First-principles data

AgLuTe$_2$ (P$\bar{4}$2$_1$m, tetragonal) was studied in HSE06, where its calculated minimum direct band gap equals 1.45 eV and its calculated band gap including spin-orbit coupling equals 1.32 eV.

AlLiRb$_2$As$_2$ (Cmce, orthorhombic) was studied in HSE06+D3, where its calculated minimum direct band gap equals 2.39 eV, its calculated band gap including spin-orbit coupling equals 2.23 eV, its mass per unit volume equals 4.02 g/cc and its signed distance to the hull of all other phases (positive above) equals -63 meV/atom.

bismuth thiobromide (P$\bar{3}$m1, trigonal) was studied in HSE06, where its calculated minimum direct band gap equals 1.85 eV. Experiment gives BiSBr (Pnma) a smallest direct gap of 2.25 eV (nanostructure, optical absorption).

Cu2GaAlO4 (P-3m1) was studied in HSE06, where its calculated minimum direct band gap equals 3.92 eV, its mass per unit volume equals 5.71 g/cc and its signed distance to the hull of all other phases (positive above) equals 10 meV/atom.